First-principles data

GGA-PBEsol run on Al4Rh3Pt in Im-3m (remark: without LO-TO splitting) finished: highest zone-center phonon = 328 cm⁻¹
PBEsol+DMFT run on Sn2Mn in I4/mcm finished: largest lasting moment of a d shell in the paramagnet = 2.180 μB, largest instantaneous moment of a d shell = 2.757 μB
PBEsol+DMFT run on Pd9MoTa2 in P4/mmm finished: largest lasting moment of a d shell in the paramagnet = 3.157 μB, largest instantaneous moment of a d shell = 3.427 μB
HSE run on CrCuTe2 in Cm (remark: not the ground state) finished: largest spin moment on one atom = 3.357 μB
r²SCAN+rVV10+SOC run on CrSeS in P3m1 finished: magnetic moment = 0.7 μB per atom
r²SCAN run on MgCd3Hf4N8 in C2 finished: calculated band gap = 2.1 eV
r²SCAN run on VZrS2 in Pmma finished: density of states within about 0.2 eV of the Fermi level = 0.349 states/eV per atom, spin polarisation near the Fermi level = -15.02 %, largest spin moment on one atom = 2.157 μB
r²SCAN run on InZn2La4 in R-3m finished: formation energy = -0.3 eV per atom
rVV10 run on perfluoronaphthalene (C10F8), at 1.5 GPa finished: calculated smallest direct gap = 2.869 eV
r²SCAN+D4 run on BSe in R-3m, at 2 GPa finished: hole mass (harmonic mean over directions) = 0.480 m_e
rVV10 run on C4H5NO4Te in P-1 finished: lowest optical phonon at the zone centre (negative if imaginary) = 59.16 cm⁻¹
r²SCAN run on Mg4Hg3Se3Te4 in R3m finished: hole mass (harmonic mean over directions) = 0.198 m_e
evGW0@r²SCAN run on TiN2O6F2 in P-3m1 finished: calculated smallest direct gap = 3.594 eV
LC-ωPBE run on ZnTiF6 in Fm-3m, at 16 GPa finished: calculated smallest direct gap = 12.02 eV
GGA-PBEsol run on SnCdS in P3m1, (0001)-plane biaxial strain: +2.4%, cell clamped out of plane finished: density of states within about 0.2 eV of the Fermi level = 0.327 states/eV per atom, mean Fermi velocity = 7.145 10⁵ m/s, energy relative to the unstrained cell = 7.361 meV/atom, mean in-plane stress, positive in tension = 2.136 GPa
HSE run on Mn2CaO5 in Pmmn, uniaxial strain ∥ [001]: +3% finished: calculated smallest direct gap = 2.231 eV, largest spin moment on one atom = 2.830 μB
mBEEF run on C7H8N4Te in P21, ε_biax = -2% in the (010) plane (remark: doubtful) finished: electron effective mass = 5.12 electron masses
r²SCAN run on KCN5O2 in Cc, -0.5% biaxial strain in the (001) plane finished: calculated band gap = 3.1 eV
GGA-PBEsol run on PtCoAs in F-43m finished: elastic Debye temperature = 175.2 K
HSE run on Pd3Se4 in C2/m finished: formation energy = -0.3 eV per atom
rVV10 run on C18H22Al2O4Se2 in P-1, at 3 GPa finished: calculated smallest direct gap = 3.286 eV
GAM run on Ni9ScMg2 in R-3m, ε_biax = +2% in the (0001) plane finished: density of states within about 0.4 eV of the Fermi level = 1.067 states/eV per atom, spin polarisation near the Fermi level = -44.97 %, largest spin moment on one atom = 0.403 μB
HSE06+D3(BJ) run on C16H15 in P-1 (remark: doubtful: the cell isn't fully relaxed) finished: calculated smallest direct gap = 1.581 eV, hole mass (harmonic mean over directions) = 2.121 m_e
TM run on Cu3Mo13 in Amm2 finished: density of states within about 0.4 eV of the Fermi level = 0.816 states/eV per atom
GGA-PBEsol run on CuAgCs2Br6 in I4/mmm, ε_biax = +3% in the (001) plane (remark: doubtful: the gap is so narrow that the bands may be crossed or inverted) finished: calculated band gap = 0.0 eV
r²SCAN run on Al8Fe4U in I4/mmm (remark: doubtful: the cell isn't fully relaxed) finished: density of states within about 0.4 eV of the Fermi level = 0.602 states/eV per atom, spin polarisation near the Fermi level = -46.82 %, largest spin moment on one atom = 2.441 μB; vs measured: ordered moment 1.08 μB (for Fe, the antiferromagnetic component of a canted Fe moment, at 4.2 K, by neutron diffraction, on a single crystal)
GGA-PBEsol run on C4Si in R3m, uniaxial strain ∥ [0001]: +1.2% finished: hole mass (harmonic mean over directions) = 0.555 m_e, energy relative to the unstrained cell = 2.699 meV/atom, uniaxial stress, positive in tension = 9.635 GPa
MACE-MPA-0+D3(BJ) (machine-learned potential) run on MnSrSeO6 in P312 finished: bulk modulus = 103 GPa
TASK run on ordered Ba0.5Sr0.5SnF6 in R-3m finished: calculated smallest direct gap = 7.525 eV
MACE-MPA-0 (machine-learned potential) run on Cu2AgPSe4 in P-42m, constrained to the AgCu2VSe4 lattice finished: elastic constant C11 = 26.53 GPa, elastic constant C12 = 14.98 GPa, elastic constant C13 = 14.96 GPa, elastic constant C33 = 38.37 GPa, elastic constant C44 = -3.38 GPa
SCAN run on CaPt2GaSi in P4/nmm finished: formation energy = -1.1 eV per atom
PBEsol+DMFT run on Ta3MnIr4 in Cmmm finished: largest lasting moment of a d shell in the paramagnet = 1.753 μB, largest instantaneous moment of a d shell = 2.559 μB, mass enhancement of the quasiparticles = 2.606